Computed values

Within PBEsol, ScGaO3 [C2/m] (-3% uniaxial strain along [100]) (remark: doubtful) is found to have a hole effective mass (harmonic mean over directions) of 1.253 mₑ. A sheet of As2Se3 (arsenic triselenide) (uniaxially strained by +1.2% along a shortest lattice vector) was studied in LDA, where its conduction band minimum below the vacuum level equals 4.70 eV. NaCl-type lanthanum monosulfide was studied in PBEsol, where its lattice constant a equals 5.809 angstrom, its crystal density equals 5.793 g/cm^3 and its average nearest-neighbor distance ⟨dNN⟩ equals 2.904 angstrom. In the lab, it shows a = 5.854 Å (diffraction) and a density of 5.61 g/cm³ (cubic, 298 K). PtNiGe2 [Pmn21] ((001) in-plane biaxial strain of +1%) was studied in r2SCAN+rVV10, where its density of states N(E) averaged over approximately EF ± 0.2 eV equals 0.300 states/eV per atom. Pb2MgSeTe2 [P3m1] (P = 3 GPa) was studied in PET-OMAD-S (machine-learned potential), where its atomic volume equals 27.4 Å^3/atom. Within PET-OMat-S (machine-learned potential), MnFe2PdB2 [Cmm2] (biaxially strained by +3% in the (100) plane, cell otherwise fixed) is found to have an E_strain of 23.37 meV per atom and an average of the two in-plane principal stresses (tension taken as positive) of 12.15 GPa. In5P2As2Sb [Imm2] (+3% biaxial strain in the (001) plane) was studied in PBE, where its atomic volume equals 30.3 Å^3/atom. Within r2SCAN+rVV10, inverse Heusler Mn2CoAl is found to have a largest local spin magnetic moment μ_spin of 3.576 Bohr magnetons. Pd3PtGe2Ga2 [Pm] was studied in SevenNet-l3i5 (machine-learned potential), where its atomic volume equals 16.7 Å^3/atom. HfNb2CN2 [P-3m1] (lattice parameters set to TiNb2CN2 values) was studied in PBE, where its density of states N(E) averaged over approximately EF ± 0.2 eV equals 0.340 states/eV per atom, its directionally averaged bare plasma frequency equals 7.431 eV, its bare in-plane plasma frequency ωp,ab equals 7.606 eV, its Drude ħω_p (c-axis component) equals 7.069 eV, its orientation-averaged ρλ product equals 7.470 10⁻¹⁶ Ω m² and its ρλ perpendicular to the c-axis equals 7.127 10⁻¹⁶ Ω m². Within PBEsol, MnFeAuAl [F-43m] (remark: without LO-TO splitting) is found to have a maximum zone-center phonon frequency (no LO-TO splitting) of 288 cm-1. Within PBEsol, Mo2GaC MAX phase ((11-20) in-plane biaxial strain of -2.4%) is found to have an atomic volume of 12.7 Å^3/atom. cubic CsSnI3 [Pm-3m] was studied in PBE, where its G_VRH equals 7.63 GPa, its E_VRH equals 19.60 GPa, its elastic constant C11 equals 35.67 GPa, its elastic constant C12 equals 4.91 GPa and its elastic constant C44 equals 4.57 GPa. PdPt3Ge4 [Pm] ((010) in-plane biaxial strain of +1.5%) was studied in PET-OMAD-S (machine-learned potential), where its E_strain equals 3.163 meV per atom and its average of the two in-plane principal stresses (tension taken as positive) equals 2.098 GPa. A sheet of Hf3S2Se2Te2 (strained -0.5% along both in-plane axes) was studied in r2SCAN, where its computed bandgap equals 0.00 eV. Within PBEsol, Pb2O3 (lead sesquioxide) [P21/c] is found to have an atomic volume of 15.4 Å^3/atom. When it is measured, the volume is 15.28 Å³/atom (diffraction).